Formula & Space group & Case & Theory & Remark & Result & expt. \\
\hline
Pt-Ag-Au compound Pt$_{8}$AgAu & P2/m, no. 10 & - & optB88-vdW & - & density of states within about 0.4 eV of the Fermi level 1.214 states/eV per atom & - \\
Y-Zn-In compound YZnIn$_{2}$ & C2/m, no. 12 & - & LDA (VWN) & - & density of states within about 0.4 eV of the Fermi level 0.379 states/eV per atom & - \\
Hf-Zr-Ag compound HfZr$_{2}$Ag & Cmmm, no. 65 & - & r2SCAN meta-GGA & - & density of states within about 0.4 eV of the Fermi level 0.821 states/eV per atom & - \\
Ca$_{2}$CuO$_{3}$ (dicalcium cuprate) & Immm, no. 71 & - & TPSS & - & density of states within about 0.4 eV of the Fermi level 0.138 states/eV per atom & - \\
ScAgSn & Imm2 & on the lattice of ScAgGa & DFT (PBEsol) & - & density of states within about 0.4 eV of the Fermi level 0.531 states/eV per atom; highest zone-centre vibration of the computed cell 273.6 cm⁻¹ & - \\
barium bromide Ba$_{2}$Br$_{5}$ & Ibam, no. 72 & biaxially strained by -2.25% in the (001) plane, cell otherwise fixed & r2SCAN+SOC & - & density of states within about 0.4 eV of the Fermi level 0.230 states/eV per atom & - \\
D03 Mg$_{3}$Nd & - & - & HSE06 hybrid DFT & doubtful: the run may have ended in a false, metastable or unconverged electronic or spin state & density of states within about 0.4 eV of the Fermi level 1.390 states/eV per atom; spin polarisation near the Fermi level 56.20 %; largest spin moment on one atom 3.727 μB & ordered moment 1.3 μB (for Nd, 2 K, neutron diffraction) \\
copper molybdate-III & - & - & DFT (PBEsol) & not the ground state; doubtful: two programs disagree under PBEsol & density of states within about 0.4 eV of the Fermi level 0.228 states/eV per atom & - \\